Formula & Symmetry & System & Method & Remark & Result & measured \\
\hline
tetragonal TaBiBa$_{2}$O$_{6}$ & P4/mmm & - & MACE-MPA-0 (machine-learned potential) & - & volume per atom 16.4 Å^3/atom & - \\
monoclinic NbTaO$_{5}$ & Pm & biaxial ε$_{∥}$ = -1.5%, (001) plane & PBEsol & - & strain energy 8.275 meV/atom; half-trace of the in-plane stress tensor (compression negative) -5.705 GPa & - \\
orthorhombic ordered Ta$_{0.25}$Nb$_{0.75}$N & Pmm2 & - & PET-OMat-S (machine-learned potential) & without LO-TO splitting & ω$_{max}$(Γ) 645 cm^-1 & - \\
GaAlO3 & R3c & -3% uniaxial strain along [0001] & SevenNet-l3i5 (machine-learned potential) & - & lowest optical phonon frequency at Γ (imaginary shown as negative) 177.7 cm^-1 & - \\
tetragonal TiCuRbN$_{2}$ & P-4m2 & - & SevenNet-l3i5 (machine-learned potential) & - & volume per atom 17.6 Å^3/atom & - \\
tetragonal SnMgAs$_{2}$ & I-42d & using the MgGeAs$_{2}$ cell parameters & PBEsol & - & Hill-averaged shear modulus G$_{H}$ 16.32 GPa; Hill-averaged Young's modulus 45.81 GPa; elastic constant C$_{11}$ 99.93 GPa; elastic constant C$_{12}$ 71.41 GPa; elastic constant C$_{13}$ 74.15 GPa & - \\
orthorhombic CuAlSe$_{2}$ (copper aluminium diselenide) & Amm2 & - & rev-vdW-DF2 & - & volume per atom 20.4 Å^3/atom & CuAlSe2 (I-42d): volume 21.54 Å³/atom (diffraction) \\
hexagonal TaSi & P6$_{3}$/mmc & - & PBEsol & doubtful & mean Fermi speed 3.875 10⁵ m/s & - \\
orthorhombic PbSnO$_{3}$ (lead metastannate) & Amm2 & - & CHGNet 0.3.0 (machine-learned potential) & - & volume per atom 14.3 Å^3/atom & PbSnO3 (Fd-3m): volume 15.39 Å³/atom (diffraction) \\
orthorhombic NiPtFe$_{2}$ & Cmmm & - & MACE-MPA-0 (machine-learned potential) & - & volume per atom 12.9 Å^3/atom & - \\
orthorhombic Cu$_{3}$Ba$_{2}$ScO$_{7}$ & Pmmm & - & SevenNet-0 (machine-learned potential) & - & bulk modulus K 102 GPa & - \\
monoclinic ordered HfGe$_{0.5}$Si$_{0.5}$O$_{4}$ & Pm & - & PBEsol & - & electron band mass 0.47 m₀ & - \\
ordered Cd$_{0.5}$Zn$_{0.5}$F$_{2}$ & - & two-dimensional (2D) nanosheet & PW91 & - & electron band mass 0.56 m₀ & - \\
monoclinic Ta$_{5}$HfC$_{6}$ & C2/m & +2.25% shear, axes [010] and [001] & rev-vdW-DF2 & - & N(E) within ~0.4 eV of E$_{F}$ 0.298 states/eV per atom & - \\
SnSi & Pmma & - & PBE & - & crystallographic density D$_{x}$ 4.412 g/cm3; mean nearest-neighbour (NN) spacing 2.540 angstrom; a-axis lattice constant 4.212 angstrom; lattice constant b 4.293 angstrom; cell length c 6.111 angstrom; mean Sn-site bond distance (CN = 4) 2.707 angstrom & - \\
trigonal Mo$_{3}$TiSe$_{4}$Te$_{4}$ & P3m1 & - & PBE+rVV10L & - & N(E) within ~0.4 eV of E$_{F}$ 0.339 states/eV per atom & - \\
monoclinic As$_{2}$Se$_{3}$ (arsenic(III) selenide) & C2/m & - & PBE+D3(BJ) & - & calculated direct gap E$_{g}$,dir 0.616 eV & As2Se3 (phase not stated): smallest direct gap 2.0 eV (single crystal, 300 K, optical absorption) \\
orthorhombic AgAuNi$_{2}$ & Pmm2 & - & PBEsol & - & magnetization M 0.16 μB per atom & - \\
monoclinic Sn$_{3}$S$_{4}$Se$_{2}$ & Cm & biaxial ε$_{∥}$ = -1.5%, (001) plane & PET-OMAD-S+D3(BJ) (machine-learned potential) & - & strain energy 4.154 meV/atom; half-trace of the in-plane stress tensor (compression negative) -2.114 GPa & - \\
akimotoite (MgSiO3) & R-3 & -1% biaxial strain in the (0001) plane & GW (G₀W₀@PBEsol) & - & calculated direct gap E$_{g}$,dir 8.711 eV & unstrained MgSiO3 (enstatite, Pbca): band gap 8.8 eV (300 K, normal-incidence specular reflectance) \\
tetragonal Cu$_{3}$Te$_{2}$ & P4mm & - & r2SCAN & - & N(E) within ~0.2 eV of E$_{F}$ 0.398 states/eV per atom & - \\
tetragonal Ti$_{2}$TaBa$_{3}$O$_{9}$ & P4/mmm & - & PBE & - & enthalpy of formation -3.05 eV per atom & - \\
trigonal SnPb$_{2}$I$_{6}$ & P3m1 & +4.5% biaxial (0001) strain at constant perpendicular cell length & rev-vdW-DF2 & - & electron band mass 0.41 m₀ & - \\
CuPt-ordered GaAs$_{0.5}$Sb$_{0.5}$ & R3m & under uniaxial strain of -3% in the [1-100] direction & PBE & - & volume per atom 26.5 Å^3/atom & - \\